DFT results

We ran GGA-PBE on wurtzite GaN (P63mc) and found that its wavenumber of the lowest-lying optical phonon at the Brillouin zone centre (negative if imaginary) is 133.5 cm⁻¹.
When HgO (Imm2) is measured, the volume is 16.13 Å³/atom (diffraction). We ran revPBE on HgO (F-43m) and found that its volume per atom is 18.7 Å³/atom.
When CuZnInSb2 (Pmmm) (at 6 GPa) is calculated with GGA-PBE (remark: doubtful), the total DOS at the Fermi energy is 0.399 states/eV per atom.
When ZrMnAuIn (P4mm) is calculated with GGA-PBE, the lattice parameter a is 3.461 angstrom, the c lattice constant is 6.415 angstrom, the mass density is 9.897 g/cm³, the mean NN distance is 2.886 angstrom, the shortest In–neighbor distance in the first coordination shell is 2.930 angstrom and the first-shell In bond distance (max.) is 3.461 angstrom.
When Nb3WO8 (P2/m) ((001) plane strained biaxially by +2%, remaining dimensions unchanged) is calculated with PW91, the calculated E_gap is 0.00 eV.
We ran GGA-PBEsol on Sn5Si7 (P3m1) and found that its formation energy per atom is 0.15 eV per atom.
We ran LDA on ordered HgSe0.5Te0.5 (P3m1) (uniaxial strain ε = -1.2% along [11-20]) and found that its volume per atom is 30.9 Å³/atom.
We ran WC on RuNiGe4 (R-3m) and found that its volume per atom is 16.3 Å³/atom.
When PbSiGe2 (R3m) (ε = -3% along [1-100], all other strain components zero) is calculated with GGA-PBEsol, the density of states within about 0.2 eV of the Fermi energy is 0.158 states/eV per atom, the average electron speed at the Fermi level is 6.156 10⁵ m/s, the E_strain is 7.430 meV per atom and the uniaxial normal stress (compression negative) is -2.911 GPa.
We ran optB88-vdW on 2H-Ag (under biaxial strain of +2.4% in the (10-10) plane) (remark: without LO-TO splitting) and found that its highest phonon wavenumber at q = 0 (without LO–TO splitting) is 164 cm⁻¹.
We ran r2SCAN+rVV10 on ordered ZrS1.5Se0.5 (P3m1) (same cell size and shape as Mo2S3Se) and found that its density of states within about 0.2 eV of the Fermi energy is 0.372 states/eV per atom.
When WTiMo2Se8 (Pmm2) is calculated with rev-vdW-DF2, the volume per atom is 20.7 Å³/atom.